Computed values

MnBi2FeO6 [R-3] was studied in LAK, where its computed band gap equals 0.00 eV.
La₄PdAg₃ [Pmm2] was studied in HSE06, where its computed band gap equals 0.00 eV.
Rb₄NaLiB₂P₄ [Cm] was studied in WC, where its computed band gap equals 1.73 eV.
Y4AlBi5 [I4/m] (on the lattice of Y4AlSb5) was studied in PBEsol, where its computed band gap equals 0.00 eV.
Within LDA, ZrB₁₂ [Fm3̄m] (-1.2% biaxial strain parallel to (111)) is found to have a computed band gap of 0.00 eV. As measured, unstrained ZrB12 (Fm-3m) has a band gap of 0 eV (a metal, no gap).
Within rVV10, C₁₈H₁₂AgS₁₂ [P1̄] is found to have a computed band gap of 0.00 eV.
Within PBEsol, Sr₃WO₆ [C2/m] is found to have a computed band gap of 2.90 eV.
Within LDA, GaBPAs [R3m] is found to have a computed band gap of 0.50 eV.
Within r2SCAN, Co₂CuAl₃ [P4/mmm] is found to have a computed band gap of 0.00 eV.
Within SOGGA, AuPd₂InSn₄ [P3̄m1] is found to have a computed band gap of 0.00 eV.
nickeline (NiAs) [P63/mmc] (+2.25% biaxial strain in the (0001) plane, other dimensions held) was studied in r2SCAN+SOC, where its computed band gap equals 0.00 eV. Experimentally, unstrained NiAs (niccolite, P63/mmc) has a band gap of 0 eV (metallic, no gap).
Cd₅Ir₆Al [Immm] was studied in HISS, where its computed band gap equals 0.00 eV.
Within EV93, AuBi2S3F [P21/m] (on the lattice of AgBi2S3F) is found to have a computed band gap of 0.35 eV.
Within N12, SrCaIrAuIn4 [P1] (+2% biaxial strain in the (001) plane) is found to have a computed band gap of 0.00 eV.
Within HSE03, spinel CdCr₂S₄ is found to have a computed band gap of 1.64 eV. In experiments on it, the optical gap is 1.6 eV (spinel, 298 K).
Within vdW-DF2, RbKNaP [P6₃mc] is found to have a computed band gap of 0.26 eV.